{"compound": "LiBa2AlS4", "space_group": "P21/m", "method": "PET-OMat-S (machine-learned potential)", "remark": "without LO-TO splitting", "top optical phonon [cm-1]": 447}
{"compound": "6H-barium ruthenium trioxide", "space_group": "P6₃/mmc, hexagonal", "system": "barium-site rubidium (Rb_Ba) (site 1 of 2), 1 in 6", "method": "SevenNet-0 (machine-learned potential)", "substitution energy [eV]": 2.95}
{"compound": "zircon lutetium vanadate", "system": "vanadium-site gadolinium (Gd_V), 1 in 6", "method": "GGA-PBEsol", "net spin moment of the cell [μB]": 5, "largest spin moment on one atom [μB]": 6.363}
{"compound": "Al₄Hf₂ZrC₆", "space_group": "R3̄m, rhombohedral", "system": "neutral zirconium vacancy (V_Zr), 52-atom cell", "method": "HISS", "density of states within about 0.4 eV of the Fermi level [states/eV per atom]": 0.185}
{"compound": "AgF₂ (argentic fluoride)", "space_group": "I4/mcm, tetragonal", "system": "(100) surface, 8.3 Å film", "method": "HISS+SOC", "theoretical band gap [eV]": 1.07, "observed": "bulk AgF2 (alpha-AgF2, Pbca): band gap = 2.2 eV (ceramic, spectroscopic ellipsometry)"}
{"compound": "SrAg9Zn3", "space_group": "C2/m", "system": "neutral O interstitial, 26-atom cell", "method": "GGA-PBEsol", "remark": "doubtful: it relaxed to a cell whose proportions differ from the given one's by over 8%", "density of states within about 0.4 eV of the Fermi level [states/eV per atom]": 0.309}
{"compound": "Pt₄Ag₂Se₃S₃", "space_group": "P3m1, trigonal", "method": "PET-OMat-S+D3(BJ) (machine-learned potential)", "transverse speed of sound in a polycrystal [km/s]": 1.629, "elastic Debye temperature [K]": 204.9}
{"compound": "Pd₄As(001) surface", "space_group": "P4̄2₁c, tetragonal", "system": "5.7 Å film", "method": "r²SCAN", "mean distance to the nearest neighbour [Å]": 2.399, "distance between the film's outermost nuclei [Å]": 4.314, "shortest distance between two atoms [Å]": 2.381}
{"compound": "Zr6RuBi2", "space_group": "P31m", "system": "neutral Zr-on-Bi antisite, 27-atom cell", "method": "HSE", "density of states within about 0.4 eV of the Fermi level [states/eV per atom]": 0.727}
{"compound": "LiZnCl₃", "space_group": "Cmc2₁, orthorhombic", "system": "nanosheet, 1 layer", "method": "rVV10", "remark": "doubtful", "hole mass (harmonic mean over directions) [m_e]": 1.150}
{"compound": "Li₁₂As₂BiP", "space_group": "Imm2, orthorhombic", "method": "HSE", "theoretical band gap [eV]": 0.83}
{"compound": "SrS₂ (strontium disulfide)", "space_group": "C2/c, monoclinic", "system": "(010) surface, 4.5 Å film", "method": "optB88-vdW", "theoretical band gap [eV]": 1.67, "observed": "SrS2 (C2/c): band gap = 2.47 eV (nanostructure, diffuse reflectance)"}
{"compound": "SrCa2Au3", "space_group": "P4/mmm", "system": "(101) surface, 6.9 Å film", "method": "r²SCAN", "surface energy [J/m2]": 0.78}
{"compound": "Cs₄Na₄Tl₄BiSb₃", "space_group": "R3m, rhombohedral", "method": "HSE", "energy of formation [eV/atom]": -0.34}
{"compound": "RhCo₄(110) surface", "space_group": "I4/mmm, tetragonal", "system": "7.2 Å film", "method": "GGA-PBEsol", "density of states within about 0.2 eV of the Fermi level [states/eV per atom]": 1.317, "spin polarisation near the Fermi level [%]": -54.45, "largest spin moment on one atom [μB]": 1.917}
{"compound": "Co3Si7", "space_group": "Im-3m", "system": "In substituting for Si (4-fold site), 1 in 28", "method": "r2SCAN+rVV10", "remark": "doubtful", "substitution energy [eV]": 0.76}